Computed values

Ti2CuAuSi2 in P-4m2
functional: r2SCAN
mean atomic volume: 14.9 Å³ per atom

Li5CoN3 in Pmmn
functional: r2SCAN
E_form: -0.41 eV atom⁻¹

(0001)-oriented ThTi6S14 surface in R-3
functional: r2SCAN+rVV10
γ_surf: 0.11 J/m²

InGaAs2 in I-42d
functional: r2SCAN+rVV10
E_form: -0.39 eV atom⁻¹

(10-1)-oriented La2B4O9 surface in P-1
functional: r2SCAN
ionisation energy: 7.10 eV

Na4RuH6 in P4/mnc
functional: r2SCAN
E_form: -0.34 eV atom⁻¹

Sr2Si5N8 in Cc
functional: r2SCAN+rVV10
incompressibility: 176 GPa

Ni2SiO4 in Pnma
functional: r2SCAN+U+rVV10
elastic shear modulus: 82 GPa
Young modulus: 211 GPa
expt.: shear modulus = 79.5 GPa (Brillouin spectroscopy)

SnIrTe in P21/c, neutral Sn monovacancy (VSn)
functional: r2SCAN+rVV10
net magnetic moment of the vacancy supercell relative to the pristine supercell: 0.04 μB

BaCo2Si2 in I4/mmm
functional: r2SCAN
spin polarization of the current (negative for minority spin): 0.00 %
smallest principal plasma frequency: 2.70 eV
max. eigenvalue of the ω_p tensor: 3.58 eV
ρλ: 26.2 10⁻¹⁶ Ω m²
ρ_0λ along the optimal transport axis: 20.4 10⁻¹⁶ Ω m²
ρ_0λ along the worst transport axis: 30.4 10⁻¹⁶ Ω m²

LaYbNiN in Cmcm
functional: r2SCAN
theoretical density: 8.47 g/cc
decomposition energy ΔE_d (compound minus competing phases): 28 meV atom⁻¹
E_coh per atom: 4.75 eV atom⁻¹
DOS at the Fermi level: 0.88 per eV per atom

PdWO4 in P-1
functional: r2SCAN+U
elastic shear modulus: 47 GPa
Young modulus: 123 GPa

CsCo2Al9 in P6/mmm
functional: r2SCAN
elastic shear modulus: 51 GPa
Young modulus: 126 GPa

two-layer pseudowollastonite (CaSiO3)
functional: r2SCAN+rVV10
mean atomic volume: 13.0 Å³ per atom
expt.: volume = 13.27 Å³/atom (diffraction)

(010)-oriented Cr2GeO6 surface in Pmn21
functional: r2SCAN
electron work function: 8.00 eV

ZrSi2 in P6222
functional: r2SCAN+rVV10
theoretical density: 4.94 g/cc
decomposition energy ΔE_d (compound minus competing phases): 166 meV atom⁻¹
E_coh per atom: 5.72 eV atom⁻¹
DOS at the Fermi level: 0.39 per eV per atom
expt.: ZrSi2 (phase not stated): density = 4.88 g/cm³ (orthorhombic)

(111)-oriented Cs2As3 surface in Fddd
functional: r2SCAN
γ_surf: 0.17 J/m²

LiTa5O13 in Pc
functional: r2SCAN
incompressibility: 220 GPa

Zr3ZnC in Cmcm, He in an interstitial position (He(i))
functional: r2SCAN
remark: in a cell of 20 atoms
binding energy (BE) of one additional He atom: -2.03 eV
change in cell volume induced by one extra helium atom: 5.5 Å^3

H2Si2O3 in R-3m
functional: r2SCAN+D4
mean atomic volume: 12.0 Å³ per atom
expt.: H2Si2O3 (R-3): volume = 12.80 Å³/atom (29 K, diffraction)

(0001)-oriented Sc2CBi surface in R-3m
functional: r2SCAN
remark: on the Sc side of (0001), next to Sc
r2SCAN energy of H2 fragments coadsorbed on neighboring sites: -2.01 eV

Mg2Ti7O15 in P21/m
functional: r2SCAN
elastic shear modulus: 75 GPa
Young modulus: 199 GPa

Al2VO4 in Pmma
functional: r2SCAN+U
calculated band gap E_g: 1.45 eV

Ta11Ru6Hg2 in I4/mmm
functional: r2SCAN
E_form: -0.28 eV atom⁻¹

Ge3Mo2O9 in P-1
functional: r2SCAN+U
incompressibility: 204 GPa

(010)-oriented NiPt6Al2 surface in Fmmm
functional: RPBE
H adsorption energy (RPBE): -0.27 eV
energy of adsorption of OH (GGA-RPBE): 0.81 eV
difference in adsorption energy (H minus OH) calculated with the RPBE functional: -1.08 eV

Gd15BiO24 in R3
functional: r2SCAN
remark: the magnetic order is undecided
maximum on-site magnetic moment: 6.87 μB
magnetization: 0.13 T
energy change from FM to the most stable non-FM ordering: -4 meV per magnetic atom

TaW3B4 in Pm
functional: PBEsol
incompressibility: 344 GPa
expt.: Ta0.25W0.75B (alloy, Cmcm): bulk modulus = 340 GPa (radial X-ray diffraction in a diamond-anvil cell)

AgMg4GaS6 in P3
functional: the study of doping limits (r2SCAN, against HSE06's band edges)
Fermi-level limit for hole doping, measured upward from the top of the valence band: 0.80 eV
n-type doping limit below the conduction band minimum: 0.96 eV
minimum of the electron and hole doping limits: 0.80 eV

Cu2Au7 in P-31m
functional: r2SCAN
mean atomic volume: 16.4 Å³ per atom

Mg35Se in Cm
functional: r2SCAN
E_form: -0.02 eV atom⁻¹

Sn5Se9 in R-3m
functional: HSE06
calculated E_g (direct): 0.21 eV